Computed values

Calculations on NaInTe₂ (I4̄2d) with r2SCAN+rVV10 yield a shear modulus of 5 GPa and a Young's modulus of 14 GPa.
Calculations on CuGaGeS₄ (I4̄) with Meep, on r2SCAN+rVV10 with the gap of HSE06 yield a wire-grid extinction ratio at 365 nm of 13.5 dB and a wire-grid transmittance at 365 nm of 77 %.
With HSE06, on the structure from r2SCAN+U, of the electrons alone, at long wavelengths, we obtain for BaSr₂Y₂Cu₂PtO₁₀ (Cm) a birefringence of 0.155 and a refractive index of 2.047.
With HSE, we obtain for LiAuS (Fddd) a calculated least direct gap of 2.09 eV.
With r2SCAN+rVV10, we obtain for Cd₃Se₂S (Cc) a calculated least direct gap of 1.16 eV.
Calculations on HfTe (P6̄m2) with Meep, on r2SCAN yield a wire-grid extinction ratio at 365 nm of 26.4 dB and a wire-grid transmittance at 365 nm of 66 %.
With r2SCAN+rVV10, we obtain for BaCaZnP₂ (Cmc2₁) a density of 4.13 g/cm³, an energy above competing phases of -32 meV/atom and a cohesive energy of 3.82 eV/atom.
Calculations on TlIn₅Se₇ (P2₁/m) with HSE yield a calculated band gap of 0.8 eV.
Calculations on the (102) surface of Ti₆ON₂ (P4₂/mnm) with r²SCAN yield a surface energy of 2.6 J/m2.
Calculations on MgS2O7 (P-1) with r²SCAN yield a Debye mean of the sound speeds of 3.22 km/s, a highest sound speed in any direction of 6.85 km/s, a lowest sound speed in any direction of 2.02 km/s, an acoustic impedance of a polycrystal of 12.8 MRayl and a least lattice thermal conductivity at 300 K by Cahill's model of 0.97 W/(m K).
With at 0 K, r2SCAN+rVV10, we obtain for silver tetrachloroaluminate (AgAlCl₄) (I4̄) a largest clamped Pockels coefficient r of 4.12 pm/V, a largest clamped n³r of 19.2 pm/V and a clamped n³r over the permittivity along the field in the best direction of 4.144 pm/V.
With r2SCAN+U, with PBEsol+U's ε∞, we obtain for Bi₂CoMnO₆ (C2/c) a highest vibration at Γ, with the longitudinal shift of 626 cm⁻¹ and a largest principal refractive index of 3.10.
With HSE06+D3, we obtain for Sr2Si (Pnma) a calculated band gap of 0.7 eV.
With HSE, we obtain for CuSnON (Pmc2₁) a lattice thermal conductivity in its best direction at 300 K by the Boltzmann equation in HSE06 of 10.47 W/(m K) and a rise in the lattice thermal conductivity in HSE06 at 300 K with one isotope of each element of 2.1 %.
With r2SCAN+rVV10, we obtain for the (401̄) surface of TiGeTe₆ (C2/m) a surface energy of 0.2 J/m2.
With Eliashberg theory (on r2SCAN's linear response, with PBEsol's spin-orbit correction), we obtain for W3B2 (I41/amd) (spin-orbit: if heavy) a coherence length without defects in r2SCAN, with any correction for spin-orbit coupling of 46 nm, a spread of the superconducting gap over the Fermi surface in r2SCAN, with any correction for spin-orbit coupling of 15 % and a product of λ and the phonons' mean square energy in r2SCAN, with any correction for spin-orbit coupling of 663 meV².
With G₀W₀@r2SCAN (with r2SCAN's spin-orbit coupling added), we obtain for zinc gallium oxide spinel a calculated least direct gap by G0W0 with spin-orbit coupling of 5.23 eV and a calculated excess of the least direct gap over the band gap by G0W0 with spin-orbit coupling of 0.25 eV.
With HSE, we obtain for Ca₂GaPN₄ (Pmn2₁) a calculated least direct gap of 2.66 eV, a density of 3.74 g/cm³ and an energy above competing phases of 196 meV/atom.
With derived from AMSET without the carriers' screening of phonons (r2SCAN's bands fitted to HSE06's, with spin-orbit coupling), and from the phonons' Boltzmann equation (r2SCAN), we obtain for ZnInGaTe₄ (I4̄) a peak figure of merit with holes at 600 K for the lattice scaled from 300 K of 0.335.
With r²SCAN, we obtain for ErFe₅Al₇ (Imm2) (remark: 4f levels left out) a calculated band gap of 0.0 eV.
In experiments on Ni3Sn2 (phase not stated), the formation enthalpy is -46 kcal/mol (298 K). Calculations on Ni3Sn2 (Pnma) with r²SCAN yield an energy of formation of -0.2 eV/atom.
With r2SCAN+rVV10, we obtain for Na2Ba3(CN2)4 (P21/c) a net moment of 0.0 μB/atom.
Calculations on AuInTe₂ (C2/c) with r2SCAN+rVV10 yield a volume of 31 Å³/atom.
With r²SCAN, we obtain for the (310) surface of A15 V3Sb (Pm-3n) a work function of 4.0 eV.
With r²SCAN, we obtain for the (011̄8) surface of V₅Ga₂C₃ (R3̄m) a work function of 3.8 eV.
With r²SCAN, we obtain for kagome CsTi₃Bi₅ a density of 7.72 g/cm³, an energy above competing phases of -57 meV/atom, a cohesive energy of 3.29 eV/atom and a states at Fermi level of 0.53 per eV per atom.
With the Boltzmann equation for a metal (r2SCAN, scaled by Ziman's formula, with PBEsol's spin-orbit correction), we obtain for TaV₂C₂ (R3̄m) a phonon-limited resistivity at 77 K by Ziman's formula of 1.32 μΩ cm.
With HSE, we obtain for NiAsO4 (I41md) a free path beyond which half of the heat is carried at 300 K by the Boltzmann equation in HSE06 of 23.7 nm, a share of the heat-carrying phonons' scattering that is by four-phonon collisions at 300 K by the Boltzmann equation in HSE06 of 10.5 % and a rise in the lattice thermal conductivity in HSE06 at 300 K with one isotope of each element of 1.14 %.
With r2SCAN+rVV10, we obtain for HoZnAsO (P4/nmm) an energy of formation of -2.1 eV/atom.
Experiment gives MnSnF6 (R-3) a volume of 14.93 Å³/atom (diffraction). Calculations on MnSnF6 (R-3) with r2SCAN+U yield a volume of 14 Å³/atom.
With r²SCAN, we obtain for Ta₅Sb₄ (I4/m) a ratio of the second-greatest to the greatest of the three principal plasma energies of 0.88, a share of sunlight that a flat surface absorbs of 46 %, a transmittance of daylight through a film 200 nm thick of 0.00 %, a plasmonic quality −ε1/ε2 at 555 nm of 0.00, a reflectance at 555 nm of 48 % and a contrast of the reflectance between polarisations at 555 nm of 1 points.
Calculations on HgIn₄Te₃ (I4/mcm) with r2SCAN+rVV10 yield a density of 7.62 g/cm³, an energy above competing phases of 137 meV/atom, a cohesive energy of 2.55 eV/atom and a states at Fermi level of 0.30 per eV per atom.